Calculated properties

- ZnTe (space group P6422), at 2 GPa: HSE06 atomic volume 25.2 Å3/atom; vs expt.: ZnTe (F-43m) at ambient pressure: volume = 28.22 Å³/atom (diffraction)
- rhombohedral La2NiHfO6 (space group R-3): r2SCAN (remark: not the ground state) atomic volume 12.9 Å3/atom